DFT results

| Crystal | Symmetry | System | Theory | Remark | Result | observed |
|---|---|---|---|---|---|---|
| tetragonal ScInN2 | P4/mmm | - | SevenNet-0 (machine-learned potential) | - | bulk modulus B 185 GPa | - |
| monoclinic LaYRu4Sb4 | C2/m | - | PBE | - | min. Ru–1NN distance 2.564 Å; distance from ruthenium to the furthest atom in its first coordination sphere 2.596 Å | - |
| tetragonal Pb2SSe | P4/mmm | - | WC | doubtful: it includes the strain energy of another functional's geometry | E − E(R-3m) 12.81 meV/atom | - |
| orthorhombic Ta2NiS5 | Cmcm | +1% isotropic strain within the (010) plane | PBE+D3(BJ) | - | distance from sulfur to the furthest atom in its first coordination sphere 2.546 Å; ε⊥ (normal to the (010) plane) -0.681 % | - |
| tetragonal MgMnTe2 | P-4m2 | uniaxial [001] strain of +1.2% | r2SCAN | - | net spin moment 0.00 Bohr magnetons per atom | - |
| NbWMo2S8 | Pmm2 | - | rev-vdW-DF2 | - | unit cell dimension a 3.211 Å; b-axis lattice constant 12.17 Å; c-axis lattice parameter 5.564 Å; mass density 5.537 g/cm3; mean distance to the closest neighbouring atom 2.419 Å; min. Nb–1NN distance 2.443 Å | - |
| trigonal Zn5HgSe5Te | P3m1 | - | PET-OMat-S (machine-learned potential) | - | Hill-averaged shear modulus GH 22.21 GPa; Young's modulus (Voigt–Reuss–Hill average) 57.95 GPa; elastic constant C11 78.07 GPa; elastic constant C12 35.94 GPa; elastic constant C13 30.20 GPa; elastic constant C33 96.91 GPa | - |
| wurtzite AlP | P63mc | - | HSE06 | - | theoretical minimum direct band gap 3.233 eV | AlP (F-43m): smallest direct gap = 3.62 eV (experimental value from Madelung's handbook) |
| rhombohedral Zr3Ti4N7 | R3m | uniaxial [0001] strain of +1.5% | MACE-MPA-0 (machine-learned potential) | - | V/N 10.8 Å3/atom | - |
| trigonal Cd4Pb2S5Te | P3m1 | - | PBE | - | V/N 30.4 Å3/atom | - |
| trigonal Ag2Mn2B2O7 | P-31c | - | PBE+U | - | heat of formation -1.77 eV per atom | - |
| rhombohedral InGaPAs | R3m | -2.4% isotropic strain within the (0001) plane | PET-MAD-S 1.6 (machine-learned potential) | - | strain energy 12.03 meV/atom; mean in-plane stress σ∥ (positive = tensile) -3.413 GPa | - |